DFT results

At the r2SCAN level, TiTbSi (space group P4/nmm) shows a ρ of 6.26 g cm⁻³ and a total DOS at the Fermi energy of 0.42 per eV per atom.
According to r2SCAN+rVV10, ordered CsBa0.5Sr0.5Bi (space group P4/nmm) has a computed energy gap of 1.00 eV.
At the HSE06 level, AuLi3S2 (space group Ibam) shows a computed energy gap of 2.81 eV.
According to r2SCAN+U, CrNa2O4 (space group Fd-3m) has a total magnetic moment per atom of 0.00 Bohr magnetons per atom.
According to r2SCAN, Hg3K (space group Fm-3m) (spin-unpolarized) has a formation energy per atom of -0.23 eV/atom. As measured, Hg3K (phase not stated) has a formation enthalpy of -20 kcal/mol (298 K).
At the PBE level, BeB4 (space group Fmm2) shows a formation energy per atom of 0.27 eV/atom. As measured, BeB4 (phase not stated) has a formation enthalpy of -20.8 kcal/mol (298 K).
At the r2SCANh level, CaBa2TeO6 (space group Fm-3m) shows a total magnetic moment per atom of 0.00 Bohr magnetons per atom.
According to evGW0 from PBE, NaHSO4 (space group P1) has an evGW0 direct band gap of 10.13 eV.
According to r2SCAN, CdNi4Zr (space group F-43m) has a formation energy per atom of -0.34 eV/atom.
According to r2SCANh, Ti2Lu5LiO12 (space group P21/c) has a ρ of 8.57 g cm⁻³ and an energy above the lowest-energy combination of other phases of 44 meV/atom.
According to r2SCAN+D4, ScCuS2 (space group P3m1) has an average volume per atom of 17.9 Å³/atom. When it is measured, the volume is 18.40 Å³/atom (diffraction).
According to G0W0 from r2SCAN, before the exciton, LaNaO2 (space group I41/amd) has a computed fundamental gap from G0W0 without electron–hole interaction of 5.19 eV.